Computed values

| formula | space group | system | method | remark | result | measured |
|---|---|---|---|---|---|---|
| cubic PtNi3Al4 | Im-3m, no. 229 | - | DFT-r2SCAN | - | energy of formation -0.74 eV per atom | - |
| Ruddlesden–Popper Sr3V2O7 | - | at 4.5 GPa | DFT-r2SCAN | - | volume 12.1 Å³ per atom | - |
| trigonal Co6NiTa2V2 | P3m1, no. 156 | -4.5% biaxial strain in the (0001) plane | DFT-HSE06 | - | density of states within about 0.4 eV of the Fermi level 0.373 states/eV per atom | - |
| rhombohedral Sb4Se3 | R-3m, no. 166 | - | r2SCAN+rVV10 | - | density 6.018 g/cm³; mean distance to the nearest neighbour 2.860 Å; lattice constant a 4.123 Å; lattice constant c 40.70 Å; mean distance from the Se site to its first shell of neighbours 2.908 Å | - |
| hexagonal TiW2CrN4 | P-6m2, no. 187 | - | DFT-r2SCAN | doubtful | spin polarisation near the Fermi level 54.96 %; largest spin moment on one atom 2.064 μB | - |
| tetragonal FePd3Ni12 | P4/mmm, no. 123 | - | DFT-r2SCAN | - | density of states within about 0.4 eV of the Fermi level 1.010 states/eV per atom; spin polarisation near the Fermi level -72.82 %; largest spin moment on one atom 3.102 μB | - |
| PbGe2Cl6 | C2/m | -3% uniaxial strain along [100] | r2SCAN+rVV10 | - | hole mass (harmonic mean over directions) 2.353 m_e | - |
| Ta2GaC MAX phase | P6_3/mmc, no. 194 | +0.75% uniaxial strain along [1-100] | MACE-MPA-0 (machine-learned potential) | - | energy relative to the unstrained cell 0.669 meV/atom; uniaxial stress, positive in tension 1.971 GPa | - |
| tetragonal V2AuAl | I4/mmm, no. 139 | - | DFT-PBEsol | without LO-TO splitting | top optical phonon 338 cm⁻¹ | - |
| tetragonal BaAg2GaSe4 | I-42m, no. 121 | - | DFT-r2SCAN | - | energy of formation -0.91 eV per atom | - |
| monoclinic Co3Pt2Cu | C2/m, no. 12 | -1.5% biaxial strain in the (001) plane | PBEsol+DMFT | - | largest lasting moment of a d shell in the paramagnet 1.263 μB; largest instantaneous moment of a d shell 1.772 μB; mass enhancement of the quasiparticles 2.810 | - |
| cubic Pd4CuIn | F-43m, no. 216 | - | PBEsol+SOC | - | density of states within about 0.2 eV of the Fermi level 0.613 states/eV per atom | - |
| tetragonal BaYSe2H | P4/mmm, no. 123 | - | mBEEF | - | energy of formation -1.77 eV per atom | - |
| trigonal ZrSe2O6 | P-3m1, no. 164 | +1.5% biaxial strain in the (0001) plane | r2SCAN+D3(BJ) | - | lattice constant a 5.644 Å; lattice constant c 5.163 Å; density 4.025 g/cm³; mean distance to the nearest neighbour 1.739 Å; shortest distance from O to its first shell of neighbours 1.696 Å; longest distance from O to its first shell of neighbours 1.696 Å | unstrained ZrSe2O6 (phase not stated): density 4.3 g/cm³ |
| orthorhombic GaBPAs | Pmm2, no. 25 | - | DFT-PBEsol | - | shear modulus (Hill average) 74.32 GPa; Young's modulus (Hill average) 181.0 GPa; Poisson's ratio (Hill average) 0.217; Vickers hardness (empirical estimate) 11.22 GPa; longitudinal speed of sound in a polycrystal 6.645 km/s; transverse speed of sound in a polycrystal 3.993 km/s | - |
| monoclinic Fe7Co2Al3 | Cm, no. 8 | - | DFT-PBEsol | - | net moment 1.35 μB per atom | - |
| orthorhombic MnFePtNi5 | Amm2, no. 38 | +3% uniaxial strain along [100] | PBEsol+DMFT | - | largest lasting moment of a d shell in the paramagnet 3.549 μB; largest instantaneous moment of a d shell 3.709 μB | - |
| orthorhombic Au4Hg3 | Immm, no. 71 | - | DFT-PBEsol | without LO-TO splitting | top optical phonon 119 cm⁻¹ | - |
| tetragonal CoNi5Cu4 | P4/mmm, no. 123 | - | PET-OMat-S (machine-learned potential) | - | volume 11.1 Å³ per atom | - |
| orthorhombic Rb2PdPtO4 | Amm2, no. 38 | +2.4% biaxial strain in the (100) plane | r2SCAN+rVV10 | - | calculated band gap 0.00 eV | - |
| rhombohedral Mg2AlVO6 | R3, no. 146 | - | PBEsol+DMFT | - | largest lasting moment of a d shell in the paramagnet 0.000 μB; largest instantaneous moment of a d shell 1.432 μB | - |
| cubic MgZrCo2 | Fm-3m, no. 225 | - | OFR2 | - | calculated band gap 0.00 eV | - |
| L10 iron platinum | - | at 4 GPa | DFT-r2SCAN | - | density of states within about 0.2 eV of the Fermi level 0.556 states/eV per atom; mean Fermi velocity 5.850 10⁵ m/s; spin polarisation near the Fermi level -54.03 %; largest spin moment on one atom 3.324 μB | FePt (P4/mmm): ordered moment 2.8 μB (for Fe, by neutron diffraction, on a bulk sample) |
| trigonal CdZrN2 | P3m1, no. 156 | - | DFT-r2SCAN | - | mean electron mass 0.28 electron masses | - |